When tetragonal NiAu$_{2}$Zn$_{3}$ (No. 123) is calculated with r2SCAN meta-GGA, the lowest optical phonon at the zone centre (negative if imaginary) is 50.50 cm⁻¹.
We ran r2SCAN meta-GGA on In2Al3As3P2 (Imm2) (at 2 GPa) and found that its lowest optical phonon at the zone centre (negative if imaginary) is 54.73 cm⁻¹, its mean electronic relative permittivity is 8.756 and its long-wavelength refractive index (mean over directions) is 2.959.
We ran r²SCAN+D3(BJ) on Hf2Cl4IBr3 (P1) and found that its formation energy is -1.9 eV per atom.
We ran DFT (PBEsol) on WRu3Al2 (P4/mmm) (+1% biaxial strain in the (100) plane) and found that its density of states within about 0.2 eV of the Fermi level is 0.563 states/eV per atom and its mean in-plane stress, positive in tension is 3.724 GPa.
We ran r2SCAN meta-GGA on tetragonal YIrNiP$_{2}$ (No. 119) and found that its density of states within about 0.2 eV of the Fermi level is 0.607 states/eV per atom, its Drude plasma energy (mean over directions) is 4.022 eV, its Drude plasma energy (in the basal plane) is 3.259 eV, its Drude plasma energy (along c) is 5.225 eV, its resistivity times mean free path, ρλ (mean over directions) is 13.32 10⁻¹⁶ Ω m² and its resistivity times mean free path, ρλ (in the basal plane) is 17.91 10⁻¹⁶ Ω m².
When triclinic ordered ScTe$_{0.5}$Se$_{1.5}$ (No. 1) (-1.5% isotropic strain within the (010) plane) is calculated with DFT (PBEsol), the volume is 24 Å³ per atom.
When monoclinic InPS$_{2}$Se$_{2}$ (No. 5) is calculated with DFT (PBEsol), the mean electron effective mass is 0.87 electron masses.
We ran r2SCAN meta-GGA on tetragonal Mo$_{2}$RuIr$_{5}$Al$_{4}$ (No. 139) (uniaxially strained by +1.6% along [100], zero transverse strain) and found that its mean distance to the nearest neighbour is 2.594 Å, its shortest distance from Al to its first shell of neighbours is 2.543 Å and its longest distance from Al to its first shell of neighbours is 3.033 Å.
When rhombohedral PbTi$_{2}$SnO$_{6}$ (No. 160) is calculated with HSE06 hybrid DFT (remark: doubtful: the cells may differ in a second way, such as a distortion that only some of them made, so their differences needn't come from the stated change), the lowest optical phonon at the zone centre (negative if imaginary) is 68.37 cm⁻¹.
When hexagonal BaSi$_{2}$ (No. 186) is calculated with optB88-vdW, the volume is 27 Å³ per atom. In the lab, BaSi2 (P-3m1) shows a volume of 25.20 Å³/atom (diffraction).
We ran DFT (PBEsol) on MgTi2O4 (Fd-3m) (+2% uniaxial strain along [001]) and found that its volume is 11 Å³ per atom.
We ran GFN1-xTB (tight binding) on rhombohedral ordered Ge$_{0.625}$Si$_{0.375}$ (No. 160) (+1.2% [11$\bar{2}$0] uniaxial strain) and found that its lowest optical phonon at the zone centre (negative if imaginary) is 48.52 cm⁻¹.
When orthorhombic Sr$_{2}$HfS$_{4}$ (No. 55) (-1% [010] uniaxial strain) is calculated with DFT (PBEsol), the volume is 24 Å³ per atom.
When cubic Ca$_{2}$ZnGa (No. 225) (lattice fixed to that of Ca$_{2}$AuGa) is calculated with r2SCAN meta-GGA, the lowest optical phonon at the zone centre (negative if imaginary) is 75.78 cm⁻¹.
When tetragonal HfTiMoZn (No. 99) is calculated with DFT (PBEsol), the elastic Debye temperature is 286.1 K.
When rhombohedral ordered In$_{0.6}$Ga$_{0.4}$As$_{0.4}$P$_{0.6}$ (No. 160) is calculated with r2SCAN meta-GGA, the formation energy is -0.4 eV per atom.